Calculated properties

Crystal  Space group  System  Method  Remark  Ionization potential [eV]  experiment
cadmium(II) fluoride  -  (111) film, ≈10-Å-thick layer  GGA-PBEsol  -  8.32  -
ordered Hg0.5Zn0.5Se  R3m  (11-20) slab, slab thickness = 8.3 Å  r2SCAN meta-GGA  -  5.82  -
InSc3YN5  Imm2  (010) slab, slab thickness = 6.9 Å  GGA-PBEsol  -  3.74  -
ordered In0.5Ga0.5S0.5Se0.5  R3m  sheet, 2 monolayers  GGA-PBE  doubtful  6.20  -
ordered GeS0.5Se0.5  P21/m  sheet, 4 monolayers  GGA-PBE  -  4.68  GeS0.5Se0.5 (alloy, Pnma): ionisation energy = 5.6 eV (XPS)
AlInO3  C2/m  (100) slab, slab thickness = 12.8 Å  r2SCAN meta-GGA  -  6.97  -
Ag2Na3F5  Immm  (010) slab, slab thickness = 9.7 Å  HSE06@PBE  -  6.60  -
double perovskite BYNO  -  (110) slab, slab thickness = 6.0 Å  HSE06@PBE  -  6.15  -
α-quartz silicon dioxide  -  (0001) slab, slab thickness = 9.1 Å  HSE06@PBE  -  9.76  SiO2 (amorphous): ionisation energy = 9.4 eV
Mg2YbSb2  P-3m1  (0001) slab, slab thickness = 14.8 Å  GGA-PBEsol  4f levels left out  3.83  -
MoSeTe  P63mc  sheet, 2 layers  rev-vdW-DF2  doubtful  5.73  -
arsenic nitride  Cmc21  sheet, 2 monolayers  rev-vdW-DF2  -  5.11  -